Crystal & Symmetry & System & experiment & Theory & Mean atomic volume [A^3/atom] \\
\hline
SrGaGeH & P3m1 & - & - & PET-OMAD-S (machine-learned potential) & 18.5 \\
rock-salt strontium monoselenide & Fm$\bar{3}$m, No. 225 & - & volume 30.23 Å³/atom (diffraction) & LDA & 28.7 \\
sodium titanium disulfide & R$\bar{3}$m, No. 166 & - & volume 17.87 Å³/atom (diffraction) & PBE & 18.2 \\
NaNO2 & Imm2 & -1% biaxial strain in the (010) plane & unstrained NaNO2 (Imm2): volume 13.00 Å³/atom (30 K, diffraction) & MACE-MPA-0 (machine-learned potential) & 13.8 \\
Hg2STe & R3m & - & - & PBE & 31.7 \\
cubic potassium calcium trifluoride & - & - & - & r²SCAN & 17.3 \\
InTe & Fm-3m & at 4 GPa & InTe (Fm-3m) at ambient pressure: volume 29.22 Å³/atom (diffraction) & PW91 & 28.5 \\
ceria (CeO2) & Fm-3m & at 2.5 GPa & CeO2 (Fm-3m) at ambient pressure: volume 13.20 Å³/atom (diffraction) & r²SCAN & 13.3 \\
AlB2-type lutetium diboride & - & - & volume 11.26 Å³/atom (diffraction) & WC & 10.9 \\
TaNbN & P3m1, No. 156 & - & - & rVV10 & 14.1 \\
RbAgBr$_2$ & P4/mmm, No. 123 & - & - & PBE & 33.8 \\
HgTe & F-43m & at 2 GPa & HgTe (F-43m) at ambient pressure: volume 34.01 Å³/atom (diffraction) & PET-OMAD-S+D3(BJ) (machine-learned potential) & 32.1 \\
MoRhAl$_2$ & P4/mmm, No. 123 & - & - & PBEsol & 14.0 \\
γ-CuTi-type TiAg & - & under biaxial strain of +1.5% in the (001) plane & unstrained TiAg (P4/mmm): volume 17.17 Å³/atom (diffraction) & MACE-MPA-0 (machine-learned potential) & 17.7 \\
ZrSnO4 & I41/amd & - & - & PBEsol & 13.1 \\
β1-trinickel silicide & - & - & - & LDA & 10.1 \\
TaWMoIr & F$\bar{4}$3m, No. 216 & - & - & MACE-MPA-0 (machine-learned potential) & 16.0 \\
KLaS2 & R-3m & - & volume 28.79 Å³/atom (300 K, diffraction) & PBEsol+D3(BJ) & 26.9 \\
zinc-blende CdTe & F-43m & -3% uniaxial strain along [001] & unstrained CdTe (F-43m): volume 34.01 Å³/atom (diffraction) & PET-OMat-S (machine-learned potential) & 36.1 \\
ScAlN$_2$ & R3m, No. 160 & - & - & PBE & 12.6 \\
B1 magnesium monosulfide & - & under an applied pressure of 5 GPa & MgS (Fm-3m) at ambient pressure: volume 17.61 Å³/atom (diffraction) & revTPSS & 16.7 \\
Si$_4$Ge$_3$C & P$\bar{4}$3m, No. 215 & - & - & PET-OMAD-S (machine-learned potential) & 17.9 \\
TiTa$_2$Ru$_3$ & P4/mmm, No. 123 & - & - & PBE & 15.5 \\
aluminium arsenide & - & - & volume 22.67 Å³/atom (diffraction) & PBE & 23.6 \\